First-principles data

formula; space group; case; functional; remark; result; observed
KNa2VSe4; I-42m; (100) surface, 7.5 Å film; HSE06; -; conduction band minimum below the vacuum level 3.94 eV; -
Co4NiSi10; I4/mmm; -; GFN1-xTB (tight binding); -; "elastic modulus C44 51.81 GPa; ν (Hill average) 0.376"; -
tantalum gallium nitride Ta4Ga2N; Pbam; (1 0 0) facet, 3.6 Å thick layer; r²SCAN+SOC; -; DOS within ~0.2 eV of EF 1.075 states/eV per atom; -
lead oxide PbO; P6_3mc; two-dimensional crystal, layer count 2; LDA; -; computed minimum vertical band gap 2.065 eV; bulk PbO (P4/nmm): smallest direct gap = 2.84 eV (300 K, optical absorption)
yttrium platinum nickel carbide Y2PtNiC; P4/mmm; Au substituting for Ni (AuNi), 1 of 6 replaced; PBEsol; -; "cell parameter a 4.902 Å; unit-cell parameter c 3.644 Å; average distance from the dopant site to its 2 nearest neighbors 1.991 Å; volume change per atom 1.684 %"; -
gold iodide AuI; Cmme; Te substituting for I (TeI), 1 of 16 replaced; DD-r²SCANH; -; "computed maximum gap around the Fermi energy 1.255 eV; computed energy gap between occupied and unoccupied states 0.876 eV; cell spin magnetic moment 1 μ_B; maximum local spin moment 0.439 μ_B"; -
RhPt8Pd2 intermetallic; C2/m; (0 0 1) facet, 5.9 Å thick layer; HSE06; doubtful: it includes the strain energy of another functional's geometry; surface energy σ 1.80 J/m^2; -
IrCo2NiGa4 intermetallic; R-3m; -; PET-OMat-S (machine-learned potential); -; "elastic modulus C44 22.96 GPa; ν (Hill average) 0.423; longitudinal sound speed in the polycrystalline material 4.336 km/s; speed of sound (shear waves, polycrystal) 1.588 km/s; Debye temperature (elastic) 229.5 K"; -
Y2Pt9Sb; P4/mmm; Bi substituting for Sb, 1 in 4; optPBE-vdW; -; DOS within ~0.4 eV of EF 0.510 states/eV per atom; -
titanium vanadium indium carbide TiVInC; P6_3mc; (11-20) facet, 6.1 Å thick layer; PBEsol; -; DOS within ~0.2 eV of EF 0.670 states/eV per atom; -
In2Ga2B4As5P3; P1; -; r2SCAN; -; me* 0.47 m_e; -
magnesium copper iodide MgCu2I4; I-42m; -; PBEsol; -; formation energy -0.67 eV per atom; -
platinum selenide PtSe2; R-3m; -; HSEsol; -; computed minimum vertical band gap 1.411 eV; -
CoCu2 intermetallic; P2/m; (0 0 1) facet, 12.3 Å thick layer; PBEsol+DMFT; -; "largest long-lived d-shell local moment in the paramagnetic state 1.433 μ_B; highest instantaneous on-site magnetic moment of the d electrons 1.751 μ_B; quasiparticle mass renormalisation 3.769"; -
niobium silicide NbSi; P2_13; -; PBEsol; -; DOS within ~0.2 eV of EF 0.527 states/eV per atom; -
scandium titanium boride Sc2TiB6; P-31m; Hf substituting for Sc (HfSc), 1 of 12 replaced; PET-MAD-S 1.6 (machine-learned potential); -; ΔE_sub -0.56 eV; -